Computed values

M'-GdTaO4, (001) biaxial strain, ε = -1% / rev-vdW-DF2+U / largest local spin magnetic moment μ_spin 6.842 μB
InFeF6 (space group P-1) / PBEsol (remark: doubtful: the result may have an error that comes from the set-up or the analysis) / largest local spin magnetic moment μ_spin 4.039 μB
LiCrSe2 (space group R3m) / PBEsol+SOC / largest local spin magnetic moment μ_spin 2.977 μB / largest magnitude of the atomic orbital moment μ_L 0.003 μB
Sc3VO6 (space group R3) / BLYP / largest local spin magnetic moment μ_spin 1.702 μB
Fe3PdO (space group Pm-3m), lattice fixed to that of Fe3PdN / HSE12 / largest local spin magnetic moment μ_spin 3.390 μB
Ca2VO3 (space group Immm), +1.6% axial strain along [010] at fixed cross-section / r²SCAN+D3(BJ) / largest local spin magnetic moment μ_spin 2.329 μB / strain-induced change in total energy 2.752 meV atom⁻¹ / stress along the uniaxial loading direction (positive for tension) 4.411 GPa
CsLiMnTe2 (space group I-4m2), +1.6% biaxial strain in the (001) plane / r2SCAN (remark: not the ground state) / largest local spin magnetic moment μ_spin 4.567 μB / strain-induced change in total energy 2.181 meV atom⁻¹ / direction-averaged in-plane stress σ_ip (positive for tension) 0.647 GPa
CoWF6 (space group R-3) / HSE12s / largest local spin magnetic moment μ_spin 2.774 μB
VGaFe2 (space group P4/mmm), on the lattice of VGaRu2 / r2SCAN (remark: doubtful) / largest local spin magnetic moment μ_spin 2.586 μB
RbNiAsF6 (space group P3), on the lattice of RbNiSbF6 / r2SCAN / largest local spin magnetic moment μ_spin 1.724 μB
RbOsF6 (space group R-3m) / MGGAC / largest local spin magnetic moment μ_spin 2.262 μB
MgCdVO4 (space group Cm) / optB86b-vdW+U / largest local spin magnetic moment μ_spin 1.036 μB
NaCeOsH6 (space group F-43m), at a pressure of 8 GPa / PBEsol / largest local spin magnetic moment μ_spin 0.809 μB
Rb2VF4 (space group I4/mmm), -0.5% biaxial strain in the (001) plane / r²SCAN+D3(BJ) / largest local spin magnetic moment μ_spin 2.394 μB / strain-induced change in total energy 0.349 meV atom⁻¹ / direction-averaged in-plane stress σ_ip (positive for tension) -0.671 GPa
GdSiO (space group C2/m) / HSE06 / largest local spin magnetic moment μ_spin 6.934 μB
MoVSe4 (space group P-6m2) / PBEsol / largest local spin magnetic moment μ_spin 1.097 μB
NiPSe3 (space group C2/m), (001) biaxial strain, ε = +1.2% / r2SCAN (remark: not the ground state) / largest local spin magnetic moment μ_spin 1.373 μB
Cu2CoBr4 (space group I-42m) / PBEsol+U+SOC / largest local spin magnetic moment μ_spin 2.672 μB / largest magnitude of the atomic orbital moment μ_L 0.203 μB
NiRhF6 (space group R-3), (0001)-plane biaxial strain: +2.4%, cell clamped out of plane / HSE06 / largest local spin magnetic moment μ_spin 1.793 μB
MnSnF6 (space group P-1) / HSE06 / largest local spin magnetic moment μ_spin 4.479 μB
MnSiO3 (space group Pmma) / B1WC (remark: not the ground state) / largest local spin magnetic moment μ_spin 4.524 μB
VGaO3 (space group R-3), lattice fixed to that of VAlO3 / MS-B86bl / largest local spin magnetic moment μ_spin 1.833 μB
wolframite-type NiMoO4, (010) biaxial strain, ε = -1% / r²SCAN+rVV10 (remark: not the ground state) / largest local spin magnetic moment μ_spin 1.663 μB [expt.: unstrained NiMoO4 (C2/m): ordered moment = 1.45 μB (for Ni, 1.5 K, neutron powder diffraction)]
BeHgMnTe3 (space group Imm2) / HSE06 (remark: not the ground state) / largest local spin magnetic moment μ_spin 4.631 μB